Computed values

hexagonal molybdenum phosphide / SevenNet-l3i5 (machine-learned potential) (remark: without LO-TO splitting) / highest phonon wavenumber at q = 0 (without LO–TO splitting): 370 cm^-1; vs experiment: highest zone-centre phonon 409 cm⁻¹ (single crystal, Raman at room temperature)
Sb3AgSn [Cm, no. 8] / PET-OMat-S (machine-learned potential) (remark: without LO-TO splitting) / highest phonon wavenumber at q = 0 (without LO–TO splitting): 126 cm^-1
Ca3ZnO4 [Imm2, no. 44] / rigid-ion Morse (force field) (remark: doubtful: it relaxed to a cell whose proportions differ from the given one's by over 8%; without LO-TO splitting) / highest phonon wavenumber at q = 0 (without LO–TO splitting): 601 cm^-1
HgZn4S5 [I-4m2, no. 119] / Stillinger-Weber (force field) (remark: without LO-TO splitting) / highest phonon wavenumber at q = 0 (without LO–TO splitting): 462 cm^-1
CaCdPt5Zn5 [P3m1, no. 156] / MACE-MPA-0 (machine-learned potential) (remark: without LO-TO splitting) / highest phonon wavenumber at q = 0 (without LO–TO splitting): 257 cm^-1
TaNbCN [P3m1] / r2SCAN (remark: without LO-TO splitting) / highest phonon wavenumber at q = 0 (without LO–TO splitting): 676 cm^-1
BaBrI [F-43m] / PBE+D3 (remark: without LO-TO splitting) / highest phonon wavenumber at q = 0 (without LO–TO splitting): 93 cm^-1
SnPbSi6 [R3m, no. 160] / GFN1-xTB (tight binding) (remark: without LO-TO splitting) / highest phonon wavenumber at q = 0 (without LO–TO splitting): 440 cm^-1
Li3Ge [Fm-3m, no. 225] / revPBE+D3(BJ) (remark: without LO-TO splitting) / highest phonon wavenumber at q = 0 (without LO–TO splitting): 447 cm^-1
NiAs-type nickel(II) telluride [P6_3/mmc, no. 194], -0.5% biaxial strain parallel to (0001) / PW91 (remark: without LO-TO splitting) / highest phonon wavenumber at q = 0 (without LO–TO splitting): 219 cm^-1
ZnCl2 [R-3m], at 1.5 GPa / PBE+D3(BJ) (remark: without LO-TO splitting) / highest phonon wavenumber at q = 0 (without LO–TO splitting): 266 cm^-1
HfTi2VO8 [Pmmm, no. 47] / CHGNet 0.3.0 (machine-learned potential) (remark: without LO-TO splitting) / highest phonon wavenumber at q = 0 (without LO–TO splitting): 761 cm^-1